Computed values

Ag1 Ge2 Sb1 Te4 (space group R3m) was studied in HSE06, where its calculated bandgap energy equals 0.39 eV.

ordered Sn0.25Ge0.25Si0.5 (space group I-42d) was studied in HSE06, where its calculated bandgap energy equals 1.04 eV.

As measured, Zr0.5Ti0.5O2 (alloy, Pbcn) has a band gap of 3.65 eV (diffuse reflectance at room temperature). Within HSE06, ordered Zr0.5Ti0.5O2 (space group C2) is found to have a calculated bandgap energy of 4.13 eV.

Ni1 Tc9 (space group P2_1/m) was studied in r²SCAN, where its calculated bandgap energy equals 0.00 eV.

As measured, Se1 Sn1 (orthorhombic distorted rocksalt) has a band gap of 0.9 eV. Within HSE06, Se1 Sn1 (space group P4_12_12) is found to have a calculated bandgap energy of 0.90 eV.

Within PBEsol, Ba2 C6 Na1 S2 (space group P-3m1) is found to have a calculated bandgap energy of 0.00 eV.

Mg1 Na2 Sn1 (space group P6_3/mmc) was studied in HSE06+D3, where its calculated bandgap energy equals 0.20 eV.

Within r²SCAN, Sc4S3 (space group R-3m) is found to have a calculated bandgap energy of 0.00 eV.

Within r²SCAN, Au5 Rb1 (space group P6/mmm) is found to have a calculated bandgap energy of 0.00 eV.

Within r²SCAN, O19 Re6 Sr4 (space group Pn-3) is found to have a calculated bandgap energy of 0.00 eV.

Within r²SCAN+rVV10, LiAg3Si2O6 (space group C2/m) is found to have a calculated bandgap energy of 1.54 eV.

Within HSE06, Cu1 Hf1 Ir2 Li1 Sn2 Zr1 (space group R3m) is found to have a calculated bandgap energy of 1.03 eV.

Within r²SCAN, Bi4CuGeIr7Te3Se8 (space group R3) is found to have a calculated bandgap energy of 0.46 eV.

Mg2 N2 Zn1 (space group Ibca) was studied in HSE06, where its calculated bandgap energy equals 2.06 eV.

Within HSE06, Al6 Sb4 Te3 (space group Cc) is found to have a calculated bandgap energy of 1.83 eV.

Within HSE06, Al6 Ba6 Ca2 O18 Sr1 (space group R-3m) is found to have a calculated bandgap energy of 5.34 eV.